DFT results

- TiNi2 [Fd-3m]: EAM (force field) cell volume per atom 12.9 Å³/atom
- Nb4W [I4/m], +0.75% biaxial strain in the (001) plane: MACE-MPA-0 (machine-learned potential) cell volume per atom 17.9 Å³/atom
- BeZn2O3 [Imm2]: PET-MAD-S 1.6 (machine-learned potential) cell volume per atom 9.9 Å³/atom
- ordered Cd0.5Hg0.5O [P63/mmc]: r²SCANh cell volume per atom 16.3 Å³/atom; vs lab value: Cd0.5Hg0.5O (C2/m): volume = 15.04 Å³/atom (diffraction)
- LuAl2Si2 [P-3m1], +0.8% biaxial strain in the (0001) plane: mBEEF cell volume per atom 19.3 Å³/atom
- PNbO4 [Cmcm]: HSE06 cell volume per atom 16.5 Å³/atom
- epsilon-Au3In: rMS-RPBEl cell volume per atom 18.1 Å³/atom; vs lab value: volume = 17.98 Å³/atom (diffraction)
- Pt3CuAl2 [P3m1], +2.4% biaxial strain in the (0001) plane: PET-MAD-S 1.6 (machine-learned potential) cell volume per atom 15.2 Å³/atom
- NaAg2InCl6 [R3]: r²SCAN+SOC cell volume per atom 24.3 Å³/atom
- TiMo2Al2 [P4/mbm]: mBEEF cell volume per atom 15.3 Å³/atom
- L10 FePt [P4/mmm], +3% uniaxial strain along [100]: r²SCAN-L cell volume per atom 14.2 Å³/atom; vs lab value: unstrained FePt (P4/mmm): volume = 13.70 Å³/atom (diffraction)
- Cu2Au2Ag [C2/c]: PBEsol cell volume per atom 14.8 Å³/atom
- MgPd5 [Cmmm], at 3 GPa: HSE06 cell volume per atom 14.8 Å³/atom
- ScTiPd2 [P4/mmm]: PET-OMat-S (machine-learned potential) cell volume per atom 17.2 Å³/atom
- HfRu2Cd [P4/mmm]: mBEEF cell volume per atom 16.1 Å³/atom
- ScCoIr2B2 [Cccm], +1% biaxial strain in the (010) plane: PBEsol cell volume per atom 12.0 Å³/atom
- SrLaF5 [C2/c]: r2SCAN cell volume per atom 15.1 Å³/atom
- Zn4Hg3S6Se [R3m], at 1 GPa: optB88-vdW cell volume per atom 23.2 Å³/atom
- KIF2 [P63/mmc], -1.5% biaxial strain in the (10-10) plane: r2SCAN cell volume per atom 25.4 Å³/atom
- La2InGe [P4/mmm]: WC cell volume per atom 27.5 Å³/atom
- BaInAs [P3m1]: LDA cell volume per atom 30.6 Å³/atom
- CsRb3Tl2Ag2Te4 [Pm]: r2SCAN cell volume per atom 39.1 Å³/atom
- Ta2Ru [Fmmm]: r2SCAN cell volume per atom 16.5 Å³/atom
- Mo2RhAl9 [P312]: AM05 cell volume per atom 14.8 Å³/atom
- RuAsP [Pmn21], +3% biaxial strain in the (001) plane: PBEsol cell volume per atom 16.2 Å³/atom
- NaBiSSe [R3m]: SCAN+rVV10 cell volume per atom 24.8 Å³/atom
- YP5 [P21/m], -1.6% uniaxial strain along [010]: r2SCAN cell volume per atom 20.3 Å³/atom
- InSn [P4/mmm], at 4 GPa: PBEsol+D3(BJ)-ATM cell volume per atom 23.5 Å³/atom
- BaZn2AlGe [Fmm2]: vdW-DF3-opt2 cell volume per atom 21.7 Å³/atom
- In2GaP3 [P3m1], -1.5% biaxial strain in the (0001) plane: vdW-DF2 cell volume per atom 25.9 Å³/atom
- Cs2CaI3Cl [Immm]: PET-MAD-S 1.6 (machine-learned potential) cell volume per atom 46.5 Å³/atom
- SrPt2Au3 [P6/mmm]: r2SCAN cell volume per atom 20.2 Å³/atom